Computed values

Crystal; Space group; Case; Functional; Remark; Atomic volume [A^3/atom]; measured
Ga4Al4NAs7; R3m, #160; -; r2SCAN; -; 21.3; -
Pd2Ni; I4/mmm; +1% uniaxial strain along [001]; SevenNet-l3i5 (machine-learned potential); doubtful: it relaxed to a cell whose proportions differ from the given one's by over 8%; 13.9; -
La2PdPt; Amm2; -; r2SCAN; -; 25.4; -
strontium magnesium phosphide (SrMg2P2); P-3m1, #164; +0.8% [0001] uniaxial strain; r2SCAN; -; 23.3; -
Ti2RuSi2; Immm; -; HSE06; -; 14.5; -
MoW2; Cmme; -; LAK; -; 16.2; -
scandium nitride (Sc2N); P-3m1, #164; -; SevenNet-l3i5 (machine-learned potential); -; 16.4; -
Ca-Pt-Pd compound Ca4PtPd; C2/m, #12; -; r2SCAN; -; 32.5; -
potassium strontium mercury antimonide (KSrHgSb); F-43m, #216; -; PET-MAD-S 1.6 (machine-learned potential); -; 33.3; -
Nb-Co-Cu compound NbCo2Cu; Fm-3m, #225; -; PET-OMAD-S (machine-learned potential); -; 12.1; -
3R β-CuCNS; R3m, #160; -; r2SCAN+D4; -; 16.7; CuCNS (Pbca): volume 16.53 Å³/atom (diffraction)
Ta-Al compound TaAl2; Cmmm, #65; -; SevenNet-l3i5 (machine-learned potential); -; 16.3; -
Ta-W compound Ta3W2; I4/mmm, #139; -; PET-OMat-S (machine-learned potential); -; 17.3; -
Ca-Hf-Pt-Sn compound CaHfPt2Sn; I-4m2, #119; -; r2SCAN+SOC; -; 21.8; -
strontium beryllium arsenide (Sr2BeAs2); Cmc21, #36; -; r2SCAN+SOC; -; 26.7; -
strontium iridium gallium germanide (Sr2Ir2GaGe); P4mm, #99; -; optB86b-vdW; -; 22.9; -
Ag-Mg compound Ag5Mg; R32, #155; -; HSE03; -; 17.9; -
potassium barium tin iodide (K2BaSnI6); R3, #146; -; rev-vdW-DF2; -; 48.9; -
In2Ga2S2TeSe; Pm, #6; -; LDA; -; 23.4; -
calcium indium tin oxide (CaIn2SnO6); R3, #146; at a pressure of 6 GPa; r2SCAN+SOC; -; 12.6; -
zirconium tin oxide (ZrSnO4); I41md, #109; -; PBEsol; -; 12.5; -
Mg5CdS3Se3; Pmm2, #25; -; vdW-DF2; -; 21.1; -
Zr-Nb-Sn compound ZrNbSn; I4/mmm, #139; (110) biaxial strain, ε = +3%; MACE-MPA-0 (machine-learned potential); -; 22.4; -
Mg-Nb-Ni compound MgNb2Ni3; P4/mmm, #123; (001) biaxial strain, ε = -1.6%; r2SCAN; -; 13.7; -